{"compound": "BaSiN2", "space_group": "I-42d", "system": "+0.8% biaxial strain in the (110) plane", "method": "evGW0@r2SCAN", "computed minimum direct band gap [eV]": 3.715, "measured": "unstrained BaSiN2 (Cmce): optical gap = 4.1 eV (roughly, at an unstated temperature)"}
{"compound": "Ag1 Au1 Ca2 Te6 Y2", "space_group": "Amm2", "method": "HSEsol", "computed minimum direct band gap [eV]": 1.452}
{"compound": "chalcopyrite AgGaS₂", "system": "ε_biax = +1.5% in the (110) plane", "method": "r2SCAN+rVV10", "computed minimum direct band gap [eV]": 1.427, "measured": "unstrained AgGaS2 (I-42d): band gap = 2.56 eV"}
{"compound": "Cd4S2SeTe", "space_group": "P3m1", "method": "HSE06", "computed minimum direct band gap [eV]": 0.793, "hole conductivity effective mass (directional harmonic mean) [m_e]": 0.326}
{"compound": "Ga6 In1 P7", "space_group": "Imm2", "method": "MS0", "computed minimum direct band gap [eV]": 1.954}
{"compound": "chalcopyrite CuInSe₂", "method": "HSE06", "computed minimum direct band gap [eV]": 0.765, "measured": "band gap = 1.04 eV (chalcopyrite, 300 K)"}
{"compound": "C4 Si3 Zr1", "space_group": "P4̄m2", "method": "TASK", "computed minimum direct band gap [eV]": 1.415}
{"compound": "Al1 I6 In2 Rb1", "space_group": "R3", "method": "HISS", "computed minimum direct band gap [eV]": 2.952}
{"compound": "ordered BeSnP₀.₅As₁.₅", "space_group": "C2", "method": "DSH", "computed minimum direct band gap [eV]": 1.579}
{"compound": "Li3LaBi2", "space_group": "P-3m1", "method": "LDA", "remark": "doubtful: the gap is so narrow that the bands may be crossed or inverted", "computed minimum direct band gap [eV]": 0.629}
{"compound": "Bi1 Cs2 La1 Te4", "space_group": "P2/m", "method": "HSE06", "computed minimum direct band gap [eV]": 2.072}
{"compound": "ordered Cd₀.₆Hg₀.₄Se", "space_group": "R3m", "system": "ε_biax = -1% in the (101̄0) plane", "method": "CAM-B3LYP+SOC", "computed minimum direct band gap [eV]": 2.733}
{"compound": "Ba2 Ga1 O6 Ta1", "space_group": "Fm3̄m", "method": "r2SCAN+D3(BJ)", "computed minimum direct band gap [eV]": 4.476}
{"compound": "Ag1 Br1 Ca1 Se1", "space_group": "R3̄m", "system": "with the lattice vectors of CaAgSeI", "method": "LDA", "computed minimum direct band gap [eV]": 1.573}
{"compound": "Ag2 Ga1 S4 Y1", "space_group": "I4̄", "method": "HSE12s", "computed minimum direct band gap [eV]": 3.025, "hole conductivity effective mass (directional harmonic mean) [m_e]": 1.960, "Voigt–Reuss–Hill shear modulus [GPa]": 13.32, "Young's modulus E in the Hill approximation [GPa]": 37.00, "single-crystal elastic constant C11 [GPa]": 64.50, "single-crystal elastic constant C12 [GPa]": 47.66}
{"compound": "ordered BeS₀.₂Te₀.₈", "space_group": "R3m", "method": "MS1", "computed minimum direct band gap [eV]": 2.501}
{"compound": "Cu1 Ir1 S4 Si1", "space_group": "Imma", "system": "with the lattice vectors of CuIrGeS₄", "method": "r2SCAN+D3(BJ)", "computed minimum direct band gap [eV]": 1.466}
{"compound": "ScZnRhO4", "space_group": "Imma", "system": "-0.75% biaxial strain in the (100) plane", "method": "evGW0@r2SCAN", "computed minimum direct band gap [eV]": 2.535}
{"compound": "scheelite SrWO4", "space_group": "I41/a", "system": "+0.8% uniaxial strain along [110]", "method": "SCAN0", "computed minimum direct band gap [eV]": 7.089}
{"compound": "Ca6 Hf1 S6 Se2", "space_group": "Fm3̄m", "method": "mBEEF", "computed minimum direct band gap [eV]": 2.986}
{"compound": "Bi2ZrO5", "space_group": "Cmc21", "method": "HSE06", "computed minimum direct band gap [eV]": 3.870}
{"compound": "ordered In₀.₇₅Ga₀.₂₅P₀.₇₅Sb₀.₂₅", "space_group": "R3m", "system": "uniaxially strained by +3% along [11̄00], zero transverse strain", "method": "r2SCAN+SOC", "remark": "doubtful: the gap is so narrow that the bands may be crossed or inverted", "computed minimum direct band gap [eV]": 0.097}
{"compound": "Ba2 In2 O5", "space_group": "P4/mmm", "method": "HSE06", "computed minimum direct band gap [eV]": 2.293, "measured": "Ba2 In2 O5 (Ima2): optical gap = 2.94 eV (at an unstated temperature, by diffuse reflectance spectroscopy, on a polycrystal)"}
{"compound": "InGa5N6", "space_group": "P3m1", "method": "PBEsol", "computed minimum direct band gap [eV]": 0.673}
{"compound": "Ba2 Bi2 Mg2 O1", "space_group": "P6₃/mmc", "method": "HSE06", "computed minimum direct band gap [eV]": 1.343}
{"compound": "kesterite Cu₂ZnGeS₄", "space_group": "I4̄", "method": "HSE06", "computed minimum direct band gap [eV]": 2.002, "measured": "band gap = 2.07 eV (300 K, optical transmission)"}
{"compound": "CdZn4Se4Te", "space_group": "R3m", "system": "+0.8% biaxial strain in the (11-20) plane", "method": "HSE06", "computed minimum direct band gap [eV]": 0.572, "elastic strain energy [meV per atom]": 1.061, "average in-plane stress (tensile positive) [GPa]": 0.834}
{"compound": "Hf1 O4 Sn1", "space_group": "Pmmm", "method": "DSH", "computed minimum direct band gap [eV]": 5.032}
{"compound": "Cs2 O1 Sb2 Te3", "space_group": "P1", "method": "MS0", "computed minimum direct band gap [eV]": 1.681}
{"compound": "Ga4PAs2Sb", "space_group": "I-42m", "system": "on the lattice of Al4PAs2Sb", "method": "r²SCAN", "computed minimum direct band gap [eV]": 0.853}
{"compound": "ordered Mg₀.₂Cd₀.₄Hg₀.₄Se", "space_group": "I4̄m2", "method": "HSE06", "computed minimum direct band gap [eV]": 0.980}
{"compound": "Ag1 Cd2 In1 S4", "space_group": "Cm", "system": "with the lattice vectors of Mg₂AgInS₄", "method": "PBEsol", "computed minimum direct band gap [eV]": 0.238}